Calculated properties

At the HSE level, CuAgTl2Te2 (No. 26) shows a calculated least direct gap of 1.34 eV.

According to GGA-PBEsol, pyrochlore Lu2Ge2O7 (No. 227) has a volume of 10.8 Å³ per atom. When Lu2Ge2O7 (P41212) is measured, the volume is 12.43 Å³/atom (diffraction).

At the DD-r²SCANH level, bertrandite (Be4Si2O9H2) shows an excess of the least direct gap over the band gap by DD-r2SCANH of 0.19 eV.

According to r²SCAN, Be3CuFe2 (No. 12) has a largest atomic moment of 2.41 μB, a magnetisation of 0.00 T, a size of the spin polarisation at Fermi level of 0.0 % and a lead of parallel spins over the best other order of -9 meV per magnetic atom.